Simulation summary

infinite-layer LaNiO2 was studied in optB88-vdW, where its lattice parameter a equals 3.956 angstrom and its unit-cell edge length c equals 3.371 angstrom. Experimentally, it has a = 3.958, c = 3.363 Å (infinite-layer tetragonal, 300 K, powder XRD).
Within optB86b-vdW, Na3WO4Cl [#129] is found to have a lattice parameter a of 7.504 angstrom and a unit-cell edge length c of 5.327 angstrom. Measurements on it find a = 7.518, c = 5.36 Å (293 K, diffraction).
the barium mercury sulfide BaHgS2 [#26] was studied in HSE06+D3, where its lattice parameter a equals 4.158 angstrom, its b equals 14.212 angstrom and its unit-cell edge length c equals 7.258 angstrom. In the lab, BaHgS2 (Pmc21) shows a = 4.217, b = 14.409, c = 7.335 Å (296 K, diffraction, on the paper's own axes).
Within MS2, half-Heusler MnNiSb is found to have a lattice parameter a of 5.852 angstrom. In experiments on MnNiSb (F-43m), a = 5.93 Å (single crystal).
Mn5Si3-type Y5Si3 was studied in MS2, where its lattice parameter a equals 8.438 angstrom and its unit-cell edge length c equals 6.351 angstrom. Measurements on it find a = 8.41, c = 6.344 Å.
Within BLYP, CsYTe3O8 [#148] is found to have a lattice parameter a of 7.587 angstrom and a unit-cell edge length c of 30.252 angstrom. As measured, CsYTe3O8 (R-3) has a = 7.377, c = 28.933 Å (298 K, diffraction).
LiN3 (lithium azide) [#12] was studied in DFT-PBEsol, where its lattice parameter a equals 5.513 angstrom, its b equals 3.299 angstrom, its unit-cell edge length c equals 4.839 angstrom and its β angle equals 104.92 deg. In the lab, LiN3 (C2/m) shows a = 5.627, b = 3.319, c = 4.979 Å (on the paper's own axes).
Within optB86b-vdW, rock-salt YS [Fm-3m] is found to have a lattice parameter a of 5.497 angstrom. As measured, it has a = 5.49 Å.